| Compound | Space group | System | observed | Functional | Remark | Computed band gap [eV] |
|---|---|---|---|---|---|---|
| ordered CdSe0.5Te0.5 (11-20) | No. 156 | 4.5 Å film | - | HSEsol | - | 2.94 |
| ordered SnS1.25Te0.25Se0.5 | No. 8 | - | - | HSE06 | - | 0.61 |
| BaAg2SnSe4 (001) | No. 23 | 8.6 Å film | bulk BaAg2SnSe4 (I222): band gap = 1.42 eV (298 K, diffuse reflectance) | HSE06@PBE | - | 1.83 |
| PbBrI | No. 156 | - | - | HSE06@PBE | - | 3.10 |
| Cd3ZnTe4 | Amm2 | - | - | PBEsol | - | 0.66 |
| ordered Hf0.5Zr0.5O2 (100) | No. 59 | 3.6 Å film | - | HSE06@PBE | - | 5.50 |
| SnSSe | No. 156 | - | SnSSe (alloy, P-3m1): band gap = 1.59 eV (nanostructure, diffuse reflectance) | HSE06@PBE | - | 1.22 |
| ordered Sn0.2Si0.7Ge0.1 | No. 8 | - | - | LDA | - | 0.31 |
| ordered Ge0.5Si0.5O2 (100) | No. 31 | 4.1 Å film | - | PBE0@PBE | - | 2.90 |
| MgMnMo2N4 (11-20) | No. 164 | 5.7 Å film | - | PBEsol | - | 0.00 |
| TaAl | No. 187 | - | TaAl (phase not stated): band gap = 0 eV (metallic, no gap) | PBE | - | 0.00 |
| 4H-CdI2 | No. 186 | nanosheet, 2 layers | CdI2 (P63mc): band gap = 3.2 eV (an indirect gap, at an unstated temperature, by optical absorption, on a single crystal) | PBEsol | - | 2.25 |
| berndtite (SnS2) | No. 164 | - | band gap = 2.22 eV (CdI2 type, single crystal, 300 K, indirect, allowed transitions, optical absorption) | LDA | - | 1.00 |
| MoReS3Se | No. 31 | - | - | LDA | - | 0.00 |
| YSc2N3 (001) | No. 63 | 4.7 Å film | - | B3LYP | - | 2.15 |
| ZnO | No. 223 | - | ZnO (P63mc): band gap = 3.4 eV | LDA | - | 0.92 |
| Cd2HgS2Te (11-20) | No. 156 | 6.4 Å film | - | HSE03 | - | 1.95 |
| CO2 | P3221 | - | - | HSE06@PBE | - | 8.56 |
| TiNbC2 (110) | No. 123 | 6.6 Å film | - | PBEsol | - | 0.00 |
| ordered Hf0.25Zr0.25Ti0.5O2 | No. 1 | - | - | GW (G0W0@PBE) | - | 4.63 |
| Zn3SSeTe (010) | No. 8 | 6.1 Å film | - | HSE06@PBE | - | 2.92 |
| antifluorite Na2S | Fm-3m | - | - | HSE06@PBE | - | 3.39 |
| VMoO2 | P-3m1 | - | - | PBE | doubtful | 0.00 |
| Y3Sc3FeP2 | Amm2 | - | - | LDA | - | 0.00 |
| RuPd2NiGe2 (001) | No. 115 | 19.5 Å film | - | LDA | - | 0.00 |
| ordered In0.25Al0.75N | No. 8 | - | - | HSE03 | - | 3.26 |
| CdZn2S2Se (11-20) | No. 156 | 7.9 Å film | - | vdW-DF | - | 2.16 |
| Ge4H | - | sheet | - | HSE06 | - | 0.94 |
| Y3Ru | Pnma | - | - | HSE06 | - | 0.00 |
| α-Ga2O3 | No. 167 | - | band gap = 5.1 eV (α, corundum) | HSE06@PBE | - | 4.41 |
| In2S2Se (100) | No. 5 | 14.8 Å film | - | PBE | - | 0.52 |
| ordered MgS0.6Se0.4 (010) | No. 8 | 8.2 Å film | - | HSE06 | - | 4.01 |